First-principles data

Task: estimate the hybrid DFT (HSE06) result for As_{P} in monoclinic Cd3PI3 (Pm, monoclinic) (substitution level 1/4).
Answer: length of lattice vector a 7.451 Å, b 4.501 Å, c lattice constant 7.868 Å, mean distance between the dopant and its 4 nearest neighbours 2.577 Å and relative change in mean atomic volume 1.025 %

Q: What does DFT (r2SCAN) give for Sc substituting for Ti in TiS (P-6m2) (1 in 18)?
A: The length of lattice vector a is 3.278 Å, the c lattice constant is 3.225 Å, the mean distance between the dopant and its 6 nearest neighbours is 2.528 Å and the relative change in mean atomic volume is 1.162 %.

Task: estimate the DFT (r2SCAN) result for W substituting for Pd in TaPd (P4/nmm) (6.25% W).
Answer: length of lattice vector a 3.278 Å, c lattice constant 6.121 Å, mean distance between the dopant and its 14 nearest neighbours 2.951 Å and relative change in mean atomic volume 0.355 %

Q: What does DFT (PBEsol) give for Mn_{Fe} (next to 12 Fe and 2 Si) in tetragonal Fe2Si (diiron silicide) (P4/mmm, tetragonal) (substitution level 1/16)?
A: The length of lattice vector a is 2.767 Å, the c lattice constant is 8.167 Å, the mean distance between the dopant and its 14 nearest neighbours is 2.553 Å and the relative change in mean atomic volume is -0.120 %.

Task: estimate the DFT (r2SCAN) result for Zn substituting for Cd in K2CaCdSb2 (P-4m2) (1 in 4).
Answer: length of lattice vector a 4.965 Å, c lattice constant 8.371 Å, mean distance between the dopant and its 4 nearest neighbours 2.967 Å and relative change in mean atomic volume -1.106 %

Q: What does hybrid DFT (HSE06) give for monoclinic ScAg3As2O8 (C2/m, monoclinic)?
A: The length of lattice vector a is 9.085 Å, the b is 5.770 Å and the c lattice constant is 7.262 Å.

Task: estimate the DFT (r2SCAN) result for trigonal K2PdF6 (potassium hexafluoropalladate(IV)) (P-3m1, trigonal).
Answer: length of lattice vector a 5.709 Å and c lattice constant 4.616 Å
Experimentally, it has a = 5.717, c = 4.667 Å (diffraction).

Q: What does DFT (PBEsol) give for tetragonal Y2Co4Si3P (P4mm, tetragonal)?
A: The length of lattice vector a is 3.809 Å and the c lattice constant is 9.616 Å.

Q: What does DFT (r2SCAN) give for triclinic Y6SbP2S3 (P-1, triclinic)?
A: The length of lattice vector a is 4.027 Å, the b is 8.090 Å and the c lattice constant is 9.003 Å.

Task: estimate the DFT (r2SCAN) result for O_{F} (2-fold site) in monoclinic YCoF5 (C2/c, monoclinic) (substitution level 1/20).
Answer: length of lattice vector a 8.914 Å, b 6.654 Å, c lattice constant 7.502 Å, mean distance between the dopant and its 2 nearest neighbours 1.942 Å and relative change in mean atomic volume -0.747 %

Task: estimate the DFT (r2SCAN) result for As_{Pb} in inverse perovskite Ba3PbO (substitution level 1/7).
Answer: length of lattice vector a 5.461 Å, mean distance between the dopant and its 12 nearest neighbours 3.839 Å and relative change in mean atomic volume -1.369 %

Task: estimate the r²SCAN+D3(BJ) result for HfPt2S6 (R-3).
Answer: length of lattice vector a 6.061 Å and c lattice constant 17.28 Å

Q: What does DFT (r2SCAN) give for Y_{W} in hexagonal tungsten disilicide (substitution level 1/9)?
A: The length of lattice vector a is 4.682 Å, the c lattice constant is 6.578 Å, the mean distance between the dopant and its 10 nearest neighbours is 2.718 Å and the relative change in mean atomic volume is 3.788 %.

Task: estimate the DFT (r2SCAN) result for tetragonal WAl3 (I4/mmm, tetragonal).
Answer: length of lattice vector a 3.807 Å, c lattice constant 8.221 Å, mass density 7.379 g cm⁻³, ⟨dNN⟩ 2.692 Å and W–neighbour distance averaged over the 12 closest atoms 2.765 Å

Task: estimate the DFT (PBEsol) result for tetragonal MgMnPd6 (I4mm, tetragonal).
Answer: length of lattice vector a 3.886 Å, c lattice constant 15.49 Å, mass density 10.20 g cm⁻³, ⟨dNN⟩ 2.718 Å and minimum atomic pair distance r_min 2.702 Å

Task: estimate the DFT (r2SCAN) result for tetragonal HfMoWO9 (P4mm, tetragonal).
Answer: length of lattice vector a 3.844 Å, c lattice constant 12.05 Å, mass density 5.615 g cm⁻³, ⟨dNN⟩ 1.889 Å and Hf–neighbour distance averaged over the 5 closest atoms 1.987 Å

Task: estimate the DFT (r2SCAN) result for Bi_{Sb} in tetragonal Y2Sb (I4/mmm, tetragonal) (substitution level 1/10).
Answer: length of lattice vector a 4.454 Å, c lattice constant 17.05 Å, mean distance between the dopant and its 9 nearest neighbours 3.264 Å and relative change in mean atomic volume 0.512 %

Task: estimate the DFT (PBEsol) result for Pb5S3Se2 (C2/m).
Answer: length of lattice vector a 14.02 Å, b 4.230 Å and c lattice constant 10.37 Å

Task: estimate the DFT (r2SCAN) result for cubic PbO (lead(II) oxide) (Fm-3m, cubic).
Answer: length of lattice vector a 5.215 Å, mass density 10.45 g cm⁻³, ⟨dNN⟩ 2.608 Å and Pb–neighbour distance averaged over the 6 closest atoms 2.608 Å
Experiment gives PbO (phase not stated) a density of 9.35 g/cm³.

Task: estimate the DFT (r2SCAN) result for S_{N} (site 1 of 3) in trigonal In2NP (P3m1, trigonal) (substitution level 1/9).
Answer: length of lattice vector a 3.900 Å, c lattice constant 19.07 Å, mean distance between the dopant and its 4 nearest neighbours 2.646 Å and relative change in mean atomic volume 2.912 %

Q: What does DFT (PBEsol) give for O substituting for F (site 2 of 4) in BaBr2F8 (I-4) (1 in 32)?
A: The length of lattice vector a is 9.666 Å, the c lattice constant is 8.172 Å, the average distance from the dopant site to its nearest neighbor is 1.679 Å and the relative change in mean atomic volume is 0.341 %.

Task: estimate the DFT (r2SCAN) result for orthorhombic CrIr2Rh (Amm2, orthorhombic).
Answer: length of lattice vector a 4.308 Å, b 5.408 Å and c lattice constant 9.384 Å

Task: estimate the hybrid DFT (HSE06) result for barite-type strontium sulfate.
Answer: length of lattice vector a 8.377 Å, b 5.413 Å, c lattice constant 6.905 Å, mass density 3.897 g cm⁻³, ⟨dNN⟩ 1.646 Å and minimum atomic pair distance r_min 1.457 Å
Measurements on SrSO4 (Pnma) find a = 8.371, b = 5.355, c = 6.87 Å (diffraction, on the paper's own axes) and a density of 3.96 g/cm³ (celestine).

Task: estimate the hybrid DFT (HSE06) result for orthorhombic La2STe2 (Cmc2_1, orthorhombic).
Answer: length of lattice vector a 4.539 Å, b 17.79 Å and c lattice constant 8.258 Å

Q: What does DFT (r2SCAN) give for Sb_{Nb} (site 3 of 4) in tetragonal Ta3Nb4CN6 (I4mm, tetragonal) (doped with 25% antimony)?
A: The length of lattice vector a is 3.067 Å, the c lattice constant is 35.43 Å, the mean distance between the dopant and its 6 nearest neighbours is 2.749 Å and the relative change in mean atomic volume is 10.23 %.

Task: estimate the DFT (r2SCAN) result for Mn_{Ag} in trigonal Ag2TiF6 (silver hexafluorotitanate) (P-31m, trigonal) (substitution level 1/6).
Answer: length of lattice vector a 5.490 Å, c lattice constant 4.617 Å, mean distance between the dopant and its 6 nearest neighbours 2.133 Å and relative change in mean atomic volume -7.082 %

Task: estimate the DFT (r2SCAN) result for Ti_{Zr} (next to 5 Rh and 3 Ru) in trigonal Zr3RuRh2 (P-3m1, trigonal) (substitution level 1/18).
Answer: length of lattice vector a 4.618 Å, c lattice constant 5.648 Å, mean distance between the dopant and its 8 nearest neighbours 2.765 Å and relative change in mean atomic volume -0.881 %

Task: estimate the DFT (r2SCAN) result for As_{P} in hexagonal RbZnP (P6_3/mmc, hexagonal) (substitution level 1/18).
Answer: length of lattice vector a 4.090 Å, c lattice constant 10.87 Å, mean distance between the dopant and its 3 nearest neighbours 2.434 Å and relative change in mean atomic volume 0.477 %

Q: What does DFT (r2SCAN) give for Mn_{Ni} (site 1 of 2) in tetragonal RhNi3Al4 (P4/mmm, tetragonal) (substitution level 1/12)?
A: The length of lattice vector a is 5.772 Å, the c lattice constant is 2.922 Å, the mean distance between the dopant and its 8 nearest neighbours is 2.461 Å and the relative change in mean atomic volume is 0.046 %.

Task: estimate the DFT (r2SCAN) result for orthorhombic La2Ag4ZnAl3 (C222, orthorhombic).
Answer: length of lattice vector a 6.359 Å, b 6.360 Å and c lattice constant 10.54 Å

Q: What does DFT (r2SCAN) give for GaAl6NP6 (Cm)?
A: The length of lattice vector a is 16.25 Å, the b is 3.762 Å and the c lattice constant is 9.207 Å.

Q: What does DFT (PBEsol) give for Au_{Co} (site 1 of 6) in hexagonal Co11Cu3 (P-6m2, hexagonal) (doped with 9.09% gold)?
A: The length of lattice vector a is 2.521 Å, the c lattice constant is 28.62 Å, the mean distance between the dopant and its 12 nearest neighbours is 2.652 Å and the relative change in mean atomic volume is 6.396 %.